According to rSCAN, monoclinic Co$_{2}$Ni$_{2}$GeSi$_{3}$ (Pm) has a density of states within about 0.2 eV of the Fermi level of 0.309 states/eV per atom.
According to PBE+D3(BJ), monoclinic Bi$_{2}$Sb$_{4}$SeTe$_{8}$ (Cm) (+4.5% biaxial strain in the (100) plane, other dimensions held) (remark: doubtful: the gap is so narrow that the bands may be inverted) has a mean electron effective mass of 0.12 m_e.
According to LAK, post-perovskite calcium iridate (remark: doubtful: it includes the strain energy of another functional's geometry) has a formation energy of -1.97 eV/atom.
According to DFT-PBEsol, orthorhombic SrBiO$_{2}$I (Cmcm) (-0.5% biaxial strain in the (010) plane) (remark: without LO-TO splitting) has a highest zone-center phonon frequency of 526 cm-1.
At the DFT-PBE level, Cd4SSeTe2 (No. 156) shows a formation energy of -0.51 eV/atom.
According to SevenNet-l3i5 (machine-learned potential), RbLaHf2S6 (P4/mmm) has a formation energy of -1.62 eV/atom.
At the r2SCAN+D3(BJ) level, PbSnNCl (R3m) shows a density of states within about 0.2 eV of the Fermi level of 0.159 states/eV per atom.
According to DFT (LDA), orthorhombic ScTaGa$_{2}$As$_{2}$ (F222) has a volume of 16.3 Å³/atom.
At the DFT (LDA) level, rhombohedral Mn$_{3}$Co$_{4}$ (R-3m) (-3% biaxial strain in the (0001) plane) shows a lattice constant a of 2.321 Å, a lattice constant c of 41.95 Å, a density of 10.19 g/cm³, a mean distance to the nearest neighbour of 2.321 Å, a shortest distance from Co to its first shell of neighbours of 2.321 Å and a longest distance from Co to its first shell of neighbours of 2.432 Å.
According to DFT-PBE, rock-salt rubidium iodide (Fm-3m) has a hole mass (harmonic mean over directions) of 1.174 m_e.
At the r2SCAN+rVV10 level, Mo2TiWSe8 (No. 6) shows a density of states within about 0.4 eV of the Fermi level of 0.382 states/eV per atom.
According to DFT-PBE, monoclinic In$_{3}$PAsSb (Cm) (+2.25% biaxial strain in the (001) plane) has a volume of 31.4 Å³/atom.
According to DFT-r2SCAN, monoclinic ordered GeSe$_{0.25}$Te$_{0.75}$ (C2/m) (at 4 GPa) has a lattice constant a of 13.52 Å, a lattice constant b of 4.078 Å, a lattice constant c of 7.030 Å, a density of 6.542 g/cm³, a mean distance to the nearest neighbour of 2.842 Å and a shortest distance from Se to its first shell of neighbours of 2.803 Å.
According to WC, cubic tantalum (Fm-3m) (remark: doubtful: the cell is unstable against strain in DFT) has an elastic constant C11 of 102.0 GPa, an elastic constant C12 of 248.8 GPa and an elastic constant C44 of 48.28 GPa.
At the GW (G0W0@PBE) level, zinc-blende aluminum phosphide (F-43m) shows a calculated band gap of 2.36 eV. Experiment gives it a band gap of 2.42 eV (298 K).
At the DFT-PBEsol level, monoclinic LaP$_{3}$O$_{8}$ (Cm) shows a volume of 12.2 Å³/atom.
According to PET-MAD-S 1.6 (machine-learned potential), tetragonal ordered Sn$_{0.25}$Si$_{0.75}$Se$_{2}$ (P-4) has a lowest optical phonon at the zone centre (negative if imaginary) of 47.21 cm⁻¹.
According to DFT-PBE, rutile VO2 (P42/mnm) (remark: without LO-TO splitting) has a highest zone-center phonon frequency of 661 cm-1. Measurements on VO2 (low-temperature phase, P21/c) find a highest zone-centre phonon of 710 cm⁻¹ (infrared-active, E perpendicular to a_m, infrared spectroscopy).
At the DFT-PBE level, trigonal K$_{2}$PdC$_{2}$ (P-3m1) shows a lattice constant a of 5.166 Å, a lattice constant c of 5.285 Å, a density of 2.837 g/cm³, a mean distance to the nearest neighbour of 2.122 Å, a shortest distance from C to its first shell of neighbours of 1.272 Å and a longest distance from C to its first shell of neighbours of 1.272 Å. As measured, K2PdC2 (P-3m1) has a = 5.109 Å (295 K, synchrotron powder diffraction).
At the DFT-PBEsol level, SnSi3Ge4 (Amm2) (remark: doubtful: it includes the strain energy of another functional's geometry) shows a formation energy of 0.07 eV/atom.
At the DFT (LDA) level, rutile GeO2 (P42/mnm) (+1.5% uniaxial strain along [001]) shows an energy relative to the unstrained cell of 2.681 meV/atom and a uniaxial stress, positive in tension of 6.274 GPa.
At the DFT-PBE level, CdPbSSe (P3m1) shows a hole mass (harmonic mean over directions) of 0.870 m_e.
According to rSCAN, hexagonal SiIn (P6$_{3}$mc) has a formation energy of 0.46 eV/atom.
According to PBE+D3(BJ), trigonal WAsBr (P3m1) has a formation energy of 0.06 eV/atom.